Calculated properties

Y2CSe (R-3m, rhombohedral) by HSE06 hybrid DFT -> theoretical Eg 0.37 eV
Ge3Si (P-4m2, tetragonal) by r²SCANh -> theoretical Eg 0.99 eV
YScN2 (R-3m, rhombohedral) by r²SCANh -> theoretical Eg 0.97 eV
indium(III) selenide (P-3m1, trigonal) by G0W0 with spin-orbit coupling -> theoretical Eg 0.79 eV; vs experiment: In2Se3 (phase not stated): band gap 1.25 eV (298 K)
epsilon-silver vanadium oxide by HSE06 hybrid DFT -> theoretical Eg 1.81 eV; vs experiment: Ag2V4O11 (C2/m): band gap 2.1 eV (nanostructure, UV-vis absorption)
BaLaAlO4 (P2_12_12_1, orthorhombic) by r²SCAN+rVV10 -> theoretical Eg 5.03 eV
Ca2ZnN2 (I4/mmm, tetragonal) by HSE06 hybrid DFT -> theoretical Eg 1.67 eV; vs experiment: band gap 1.6 eV (crystalline Ca2ZnN2, powder)
Ca2CdO3 (P-3m1, trigonal) by HSE06 hybrid DFT -> theoretical Eg 3.92 eV
GST124 (R3m, rhombohedral) by HSE06 hybrid DFT (remark: without spin-orbit coupling) -> theoretical Eg 0.40 eV
HgGeS (P21/m) by HSE06 hybrid DFT -> theoretical Eg 0.51 eV
PtGaGe (F-43m, cubic) by r2SCAN meta-GGA -> theoretical Eg 0.00 eV
MgCd3Se4 (I-42m, tetragonal) by HSE06 hybrid DFT -> theoretical Eg 2.04 eV
orthorhombic zirconium molybdate by HSE06 hybrid DFT -> theoretical Eg 4.61 eV
AgInSiS4 (I-4, tetragonal) by r²SCAN+rVV10 -> theoretical Eg 2.28 eV
BaGa2As2 (P2/m, monoclinic) by HSE06 hybrid DFT -> theoretical Eg 0.50 eV
potassium metaborate (R-3c, rhombohedral) by evGW0 -> theoretical Eg 8.16 eV
silver tetrafluoroaurate (I4/mcm, tetragonal) by PBE0 -> theoretical Eg 4.22 eV
RaMnPF (P4/nmm) by HSE06 hybrid DFT -> theoretical Eg 2.01 eV
SrPbGeO5 (P-1, triclinic) by HSE06 hybrid DFT -> theoretical Eg 2.77 eV
NaCa2LaF8 (I4/mmm, tetragonal) by HSE06 hybrid DFT -> theoretical Eg 9.21 eV
LuBiS3 (Pnma, orthorhombic) by HSE06 hybrid DFT -> theoretical Eg 2.36 eV
Ag3Se4Cl (C2, monoclinic) by HSEsol -> theoretical Eg 0.00 eV
RbAlSi3O8 (P-1) by G0W0 with spin-orbit coupling -> theoretical Eg 8.65 eV
Mg4HgS5 (Cmc2_1, orthorhombic) by DD-r²SCANH with spin-orbit coupling -> theoretical Eg 4.15 eV